First-principles data

Compound	Symmetry	Method	Lattice parameter a [angstrom]	b lattice parameter [angstrom]	Lattice constant c [angstrom]	Mass per unit volume [g/cm^3]	Mean nearest-neighbour distance [angstrom]	β angle of the conventional unit cell [°]	expt.
AuSe	C2/m	LDA	7.400	3.729	6.535	10.88	2.475	110.9	a = 8.363 Å (powder X-ray diffraction, on the paper's own axes)